Simulation summary

## BaMg4Te5 (P213, No. 198)
r2SCAN+rVV10 results
B0: 31 GPa

## InAl4P5 (Cmc21, No. 36), (100) slab
r2SCAN results
surface energy γ: 0.84 J m-2

## Zr3TeO8 (P21/c, No. 14), neutral V_Zr center
r2SCAN results
net moment change per monovacancy (ΔM_vac): 0.00 Bohr magnetons

## BaLuHO2 (Imma, No. 74)
HSEsol results
volume per atom: 15.2 Å^3/atom

## Bi2PdO4 (P4/ncc, No. 130)
r2SCAN results
volume per atom: 15.9 Å^3/atom
experiment: volume 15.68 Å³/atom (diffraction)

## Mg2PdCu (Fm-3m)
r2SCAN results
D_calc: 5.86 g/cm³
decomposition energy (negative if stable): 35 meV per atom
cohesive energy (E_coh): 3.24 eV per atom
DOS at EF: 0.32 per eV per atom

## GGG (Gd3Ga5O12)
r2SCAN results
G: 87 GPa
elastic modulus: 223 GPa
experiment: shear modulus 88 GPa (garnet, single crystal, average from measured elastic constants, Brillouin scattering), Young's modulus 222 GPa (garnet)

## Lu17Ga18ZrO53N (P3m1)
r2SCAN results
formation energy from the elements: -2.93 eV per atom

## chalcopyrite AgAlTe2
r2SCAN results
formation energy from the elements: -0.44 eV per atom

## La2ScZr4S10 (C2/m, No. 12)
r2SCAN results
B0: 78 GPa

## Ru2Se3S (P21)
HSE06 results
theoretical Eg (direct): 1.73 eV
theoretical band gap including spin-orbit coupling: 1.49 eV
D_calc: 7.80 g/cm³
decomposition energy (negative if stable): 24 meV per atom

## Nb9Sn4C6 (R-3m, No. 166)
PBEsol results
total magnetic moment per atom: 0.00 μB per atom

## Li3Ta8Co8Ga3Sn5 (R3m), (0001) surface, no spin
r2SCAN results
remark: may be polar
surface energy γ: 2.02 J m-2

## CuGeO3 (Pmmn, No. 59)
r2SCAN+U+rVV10 results
theoretical electronic band gap: 2.53 eV
experiment: CuGeO3 (orthorhombic chain germanate, Pmma): band gap 3.5 eV (optical absorption)

## W2MoTe6 (Cm, No. 8)
r2SCAN+rVV10 results
formation energy from the elements: -0.15 eV per atom

## Ba2Ac2GeSe2S (Pmma, No. 51), (001) slab
r2SCAN results
surface energy γ: 0.29 J m-2